First-principles data

Task: estimate the LAK result for stage-1 rubidium graphite.
Answer: formation energy -0.1 eV/atom
Experiment gives RbC8 (Fddd) a formation enthalpy of -11.6 kcal/mol (298 K).

Task: estimate the BEEF-vdW result for L21 Ru2TiGe.
Answer: formation energy -0.7 eV/atom

Task: estimate the r2SCANh result for antifluorite sodium monosulfide.
Answer: formation energy -1.3 eV/atom
In the lab, it shows a formation enthalpy of -373.2 kJ/mol, or -1.289 eV/atom (298 K).

Q: What does LDA give for Cs5P5Se12 (P-4, No. 81)?
A: The formation energy is -0.6 eV/atom.

Q: What does r2SCAN give for delta-NbNi3?
A: The formation energy is -0.3 eV/atom.
Experimentally, it has a formation enthalpy of -127.2 kJ/mol, or -0.3296 eV/atom (powder, calorimetry).

Q: What does RPBE give for Yb2Ni12P7 (P-6, No. 174)?
A: The formation energy is -0.7 eV/atom.

Task: estimate the vdW-DF2 result for calcite-type zinc(II) carbonate.
Answer: formation energy -1.5 eV/atom
In experiments on it, the formation enthalpy is -812.78 kJ/mol, or -1.6848 eV/atom (298.15 K).

Q: What does B3LYP give for beryllium diiodide (I41/acd, No. 142) (remark: it relaxed far from the starting structure)?
A: The formation energy is -0.7 eV/atom.
When BeI2 (phase not stated) is measured, the formation enthalpy is -192.5 kJ/mol, or -0.665 eV/atom (298.15 K).

Q: What does rVV10 give for CsLu7Se11 (Cmce, No. 64)?
A: The formation energy is -1.8 eV/atom.

Task: estimate the PBE+D3 result for Tb4GaSbS9 (Aea2, No. 41).
Answer: formation energy -1.7 eV/atom

Task: estimate the r2SCAN, corrected for spin-orbit coupling result for tungsten(VI) oxytetrafluoride (P-1, No. 2).
Answer: formation energy -2.8 eV/atom
Experimentally, WOF4 (C2/m) has a formation enthalpy of -1394.4 kJ/mol, or -2.4087 eV/atom (298.15 K).

Q: What does HSE06 give for spinel cobalt(II) chromite?
A: The formation energy is -2.2 eV/atom.
In the lab, it shows a formation enthalpy of -1430 kJ/mol (298 K, thermochemical tables).

Q: What does RPBE give for B1 scandium(III) nitride?
A: The formation energy is -1.7 eV/atom.
Measurements on ScN (Fm-3m) find a formation enthalpy of -68 kcal/mol (298 K).

Task: estimate the BEEF-vdW result for D019 yttrium trialuminide (P63/mmc, No. 194).
Answer: formation energy -0.4 eV/atom
Experimentally, YAl3 (P63/mmc) has a formation enthalpy of -185.6 kJ/mol (Calvet calorimetry).

Q: What does vdW-DF3-opt2 give for Cs2Ba3(P2O7)2 (P212121, No. 19)?
A: The formation energy is -2.8 eV/atom.

Task: estimate the r2SCAN result for chalcopyrite cadmium germanium diphosphide.
Answer: formation energy -0.2 eV/atom
In experiments on it, the formation enthalpy is -97.2 kJ/mol.

Task: estimate the vdW-DF3-opt2 result for ZrCl4 (P2/c).
Answer: formation energy -2.0 eV/atom
As measured, it has a formation enthalpy of -980.52 kJ/mol (polycrystal, 298.15 K, chlorination calorimetry).

Q: What does PBE0 give for beta-ruthenium tetraphosphide (P-1, No. 2)?
A: The formation energy is -0.6 eV/atom.

Q: What does r2SCANh give for FeB-type hafnium monosilicide (Pnma, No. 62)?
A: The formation energy is -0.9 eV/atom.
As measured, HfSi (Pnma) has a formation enthalpy of -142 kJ/mol, or -0.737 eV/atom (298 K).

Task: estimate the PBE0 result for Zn3In2S6 (P3m1).
Answer: formation energy -0.8 eV/atom

Task: estimate the BLYP result for C14 HfAl2 (P63/mmc).
Answer: formation energy -0.4 eV/atom

Task: estimate the PET-OMat (a learned potential that was trained on PBE), at its own relaxed structure and not DFT's result for uranium tetraboride (P4/mbm, No. 127).
Answer: formation energy -0.5 eV/atom
As measured, it has a formation enthalpy of -245.6 kJ/mol (tetragonal, 298 K).

Task: estimate the HSE06 result for Pb5(PO4)3Cl (P63/m).
Answer: formation energy -1.9 eV/atom

Task: estimate the PET-OMat (a learned potential that was trained on PBE), at its own relaxed structure and not DFT's result for rocksalt rubidium iodide (Fm-3m, No. 225).
Answer: formation energy -1.5 eV/atom
In experiments on it, the formation enthalpy is -334 kJ/mol (cubic, 298 K).

Task: estimate the PBEsol result for Ba3V2O8 (R-3m).
Answer: formation energy -3.0 eV/atom

Q: What does rev-vdW-DF2 give for vanadium aluminium carbide MAX phase?
A: The formation energy is -0.6 eV/atom.
Experiment gives it a formation enthalpy of -188 kJ/mol (give or take 0.037, at 298 K, from a reaction's equilibrium temperature).

Q: What does SCAN give for D023 ZrAl3 (I4/mmm)?
A: The formation energy is -0.5 eV/atom.
Experiment gives it a formation enthalpy of -206.4 kJ/mol (D023 tetragonal (tI16), 298 K, solution calorimetry in liquid Al).

Task: estimate the HSE06+D3 result for gamma-caesium lead triiodide.
Answer: formation energy -1.1 eV/atom
Experiment gives it a formation enthalpy of -538.9 kJ/mol, or -1.117 eV/atom (solution calorimetry in DMSO).

Task: estimate the BLYP result for titanium(II) bromide (P-3m1, No. 164) (remark: it relaxed far from the starting structure).
Answer: formation energy -1.1 eV/atom
In the lab, it shows a formation enthalpy of -402 kJ/mol (298.15 K).

Q: What does PBE+D3 give for stannite-type copper zinc tin selenide?
A: The formation energy is -0.3 eV/atom.
Experiment gives Cu2ZnSnSe4 (I-4) a formation enthalpy of -391.91 kJ/mol (298 K, calorimetry from elements).

Task: estimate the BLYP result for tetragonal KO2 (I4/mmm).
Answer: formation energy -0.9 eV/atom
As measured, it has a formation enthalpy of -284.93 kJ/mol (298 K).

Task: estimate the r2SCAN+D4 result for schreibersite (triiron phosphide).
Answer: formation energy -0.3 eV/atom
In the lab, it shows a formation enthalpy of -163.2 kJ/mol (298 K).